DFT results

formula; space group; case; method; remark; result; measured
InGa₅As₆; P1, triclinic; V_As⁰ center (site 4 of 6), vs. pure elements, 24 atoms/cell; PBE+D3; doubtful: it includes the strain energy of another functional's geometry; E_form 3.00 eV; -
PbSnSe₂; R-3m, rhombohedral; (11-20)-oriented surface, thickness t = 8.5 Å; GGA-PBE; -; electron affinity 3.71 eV; -
CaAl₂Si₂; -; (11-20) thin film, around 8 angstroms thick, outermost calcium swapped out for magnesium; GGA-PBE; -; VBM depth below vacuum 4.32 eV; -
Sc₃TiN₄; Pm-3m, cubic; -; GGA-PBE; doubtful; electronic density of states near the Fermi level (within about 0.4 eV) 0.171 states/eV per atom; -
Sn₂GeSiO₈; C2/m, monoclinic; -; DFT-LDA; -; cell volume per atom 10.1 Å^3/atom; -
GeBiSbTe₄; R3m, rhombohedral; -; r²SCAN+rVV10; -; hole conductivity effective mass (directional harmonic mean) 0.392 m_0; -
SnPbI₄; P2/m, monoclinic; -; HSE06+D3(BJ); doubtful: it includes the strain energy of another functional's geometry; ΔH_mix relative to PbI₂ (P-3m1) and SnI₂ (P-3m1) 0.476 meV/atom; -
ordered GaP₀.₅As₀.₅; P3m1, trigonal; (11-20)-oriented surface, thickness t = 3.9 Å; DFT-LDA; -; electron affinity 3.89 eV; -
Sn2Si4C3Ge3; P3m1; neutral Sn vacancy (4-fold site), 36-atom cell, from the pure elements; GGA-PBEsol; -; E_form 4.40 eV; -
β-tin(IV) nitride; P6₃/m, hexagonal; (0001)-oriented surface, thickness t = 5.2 Å; GGA-PBEsol; doubtful: the gap is so narrow that the bands may be crossed or inverted; calculated direct band gap 0.224 eV; bulk Sn3N4 (γ, spinel, Fd-3m): band gap = 1.55 eV
corundum-type vanadium(III) oxide; R-3c, rhombohedral; -; GGA-PBE; -; cell volume per atom 9.8 Å^3/atom; volume = 9.88 Å³/atom (diffraction)
ThWB₄; Cmmm, orthorhombic; Ta_W center, 1 out of 4; r²SCAN; -; ΔE_sub -0.80 eV; -